Compound & Space group & experimental value & Theory & Result \\
\hline
NaSr4B3N6 & Im-3m & volume 15.48 Å³/atom (diffraction) & HISS & V/N 15.2 Å³ per atom \\
MoNbTa$_{6}$ & Cmmm, #65 & - & v2-sregTM & average DOS within approximately ±0.4 eV of the Fermi level 1.247 states/eV per atom \\